Calculated properties

Q: What does DFT-PBEsol give for ordered CsBa₀.₂₅Sr₀.₇₅Bi [I4̄2m] ((001) in-plane biaxial strain of +1.6%, no out-of-plane cell relaxation)?
A: The strain energy is 2.262 meV per atom and the average in-plane stress (tensile positive) is 0.443 GPa.

Task: estimate the hybrid DFT (HSE06) result for W2Mo2SSe7 [P3m1] (remark: doubtful: it includes the strain energy of another functional's geometry).
Answer: formation energy -0.70 eV/atom

Q: What does DFT-PBEsol give for ilmenite-type LiTaO₃ (remark: without LO-TO splitting)?
A: The ω_max(Γ) is 777 cm^-1.

Task: estimate the BLYP result for Au1 In1 Sc2 [P4/mmm].
Answer: cell volume per atom 22.1 Å3/atom

Q: What does hybrid DFT (HSE06) give for Cd1 Mg6 W3 Zn2 [Fmmm]?
A: The formation energy is 0.65 eV/atom.

Q: What does HSEsol give for loellingite FeAs₂ (at 2 GPa) (remark: doubtful: the k-points may have missed a band edge, or a crossing of bands)?
A: The theoretical VBM–CBM gap is 1.21 eV.
In experiments on FeAs2 (marcasite, Pnnm) at ambient pressure, the band gap is 0.2 eV.

Q: What does DFT (r2SCAN) give for Si [Ia3̄] (at 3 GPa)?
A: The cell volume per atom is 17.8 Å3/atom.
Experiment gives Si (Ia-3) at ambient pressure a volume of 18.26 Å³/atom (diffraction).

Q: What does DFT (LDA) give for Ga3 Y1 [Pm3̄m] (at the lattice parameters of YAl₃)?
A: The density of electronic states g(E) within roughly 0.2 eV on either side of the Fermi level is 0.394 states/eV per atom and the mean carrier speed at the Fermi energy is 7.749 10⁵ m/s.

Task: estimate the DFT (r2SCAN) result for ordered Sc₂P₀.₅As₀.₅Bi [P2/m].
Answer: mean separation ⟨d⟩ between bismuth and its 6 closest neighbors 2.984 Å

Task: estimate the DFT (LDA) result for Ga1 In2 La3 [P3̄m1] (remark: doubtful: it includes the strain energy of another functional's geometry).
Answer: formation energy -0.49 eV/atom

Task: estimate the DD-RSH-CAM result for MgGa2Se3Te [P1] (-0.75% uniaxial strain along [010]).
Answer: theoretical direct gap Eg,dir 2.914 eV

Task: estimate the DFT (LDA) result for Ba2HgO2Cl2 [C2/m] (remark: without LO-TO splitting).
Answer: ω_max(Γ) 603 cm^-1

Q: What does GAM give for ordered AlAs₀.₅Sb₀.₅ [P4̄m2] (ε_[110] = -0.5%, uniaxial)?
A: The cell volume per atom is 27.3 Å3/atom.

Task: estimate the DFT (r2SCAN) result for Cr1 Mo3 W2 [Amm2].
Answer: cell volume per atom 15.1 Å3/atom

Task: estimate the vdW-DF2 result for Cu2 In1 Pd2 Sn1 [I4mm].
Answer: formation energy -0.18 eV/atom

Q: What does DFT-PBEsol give for cubic CsK₂Sb (-3% (001) biaxial strain)?
A: The cell volume per atom is 37.7 Å3/atom.